First-principles data

PET-OMAD-S (machine-learned potential) predicts that Zr4WC5 [#166] (+2% biaxial strain in the (0001) plane, other dimensions held) has an E_strain of 16.76 meV atom⁻¹ and an avg. in-plane stress (+ = tension) of 10.71 GPa.
r²SCAN+D3(BJ)-ATM predicts that SbI3Cl8 [#2] (+1% uniaxial strain along [100]) has a static dielectric constant κ of 6.9.
PET-OMat-S (machine-learned potential) gives HgS [#154] (on the lattice of HgSe) a lowest ω_opt(Γ) (< 0 if imaginary) of 32.89 cm^-1.
GFN1-xTB (tight binding) predicts that GeSi4C [#156] has a C33 of 203.8 GPa, a C44 of 36.63 GPa, a polycrystalline Poisson's ratio ν (Hill average) of 0.404 and a Vickers hardness (empirical model) of 2.659 GPa.
PET-OMat-S (machine-learned potential) predicts that InGaAsSb [#25] (-1.5% biaxial strain in the (010) plane) has a cell volume per atom of 29.2 Å³ per atom.
PBE0@PBE gives a sheet of Al2SeS (on the lattice of Ga2SeS) (remark: doubtful) an ionization potential of 6.85 eV.
CHGNet 0.3.0 (machine-learned potential) predicts that CdZn2S3 [#156] (+3% uniaxial strain along [11-20]) has a cell volume per atom of 22.3 Å³ per atom.
GGA-PBEsol predicts that ZnWO4 [#13] has a cell volume per atom of 11.0 Å³ per atom. Measurements on ZnWO4 (P2/c) find a volume of 11.03 Å³/atom (diffraction).
GGA-PBEsol predicts that Li2O [#224] (remark: doubtful: the cell is unstable against strain in DFT) has a C11 of 49.32 GPa, a C12 of 54.38 GPa and a C44 of 33.77 GPa.
BLYP predicts that a two-dimensional (2D) nanosheet of ordered MoS1.5Se0.5 (-1.2% biaxial strain in its plane) has a calculated smallest direct gap of 1.705 eV.
GGA-PBEsol predicts that Zr2TaTiSi4 [Pm] (+2% uniaxial strain along [100]) has a cell volume per atom of 16.2 Å³ per atom.
GGA-PBEsol gives AlB2-type NbB2 [P6/mmm] (-1.2% biaxial strain in the (0001) plane) a lowest ω_opt(Γ) (< 0 if imaginary) of 437.1 cm^-1.
SevenNet-l3i5+D3(BJ) (machine-learned potential) predicts that InGaY2N4 [P-42m] has a cell volume per atom of 15.7 Å³ per atom.
PET-OMAD-S (machine-learned potential) predicts that TaNb4CN4 [#38] has a cell volume per atom of 10.8 Å³ per atom.
GGA-PBEsol gives ZrGe3O8 [#21] (-1% biaxial strain in the (100) plane) an E_strain of 1.857 meV atom⁻¹ and an avg. in-plane stress (+ = tension) of -2.431 GPa.
GGA-PBEsol predicts that SnSi4C5 [P3m1] (-0.75% biaxial strain in the (0001) plane) has a calculated electronic band gap of 0.65 eV.
HSE06@PBE predicts that NaAuC2N2 [R-3] (-0.5% biaxial strain in the (0001) plane) has a calculated electronic band gap of 1.99 eV.
GGA-PBE predicts that HfNbO4 [#7] (on the lattice of HfVO4) (remark: doubtful: the average over energy may be far from the value at the Fermi level itself, and can even change the other way) has a DOS near E_F (about ±0.4 eV) of 0.463 states/eV per atom.
PET-OMAD-S (machine-learned potential) predicts that ordered Sc0.6In0.4N [#166] (-1.2% biaxial strain in the (0001) plane) has an E_strain of 4.723 meV atom⁻¹ and an avg. in-plane stress (+ = tension) of -5.423 GPa.
WC gives MgZnSeTe [Pmm2] (+1% biaxial strain in the (001) plane) a calculated electronic band gap of 1.32 eV.
GGA-PBEsol predicts that Pb2ZrHfO6 [#99] has a direction-averaged hole mass m_h (harmonic mean) of 0.558 mₑ.
GGA-PBEsol predicts that NbZrTi2Si4 [#47] (+0.8% uniaxial strain along [001]) has a DOS near E_F (about ±0.2 eV) of 0.533 states/eV per atom, an E_strain of 0.343 meV atom⁻¹ and an applied uniaxial stress (σ > 0 for tension) of 1.155 GPa.
DFT-LDA gives ordered Ga0.5Al0.5Sb [#115] a volumetric mass density of 4.986 g/cm3, an average nearest-neighbor distance of 2.636 Å, a cell length a of 4.312 Å, a lattice parameter c of 6.093 Å and a mean Sb-site bond distance (CN = 4) of 2.640 Å.
HSE06@PBE predicts that Mg2InAl3O8 [#8] (-2.4% biaxial strain in the (100) plane) has a calculated electronic band gap of 4.94 eV.